DFT results

Formula; Space group; Case; experiment; Functional; Result
elpasolite LaLiCs2Cl6; Fm-3m; -; -; PBE; "lowest ω_opt(Γ) (< 0 if imaginary) 16.28 1/cm; mean electronic dielectric constant ε_∞ 2.836"
monoclinic BaN2; C2/c; -2.4% axial strain in the [100] direction; BaN2 (C2/c): a = 7.161, b = 4.378, c = 7.219 Å (298 K, powder X-ray diffraction, on the paper's own axes); r2SCAN; "a-axis length 6.993 angstrom; b lattice parameter 4.448 angstrom; c lattice constant 7.329 angstrom; density ρ 4.992 g cm⁻³; average distance from each atom to its closest neighbor 1.694 angstrom; d_min(Ba–first shell) 2.645 angstrom"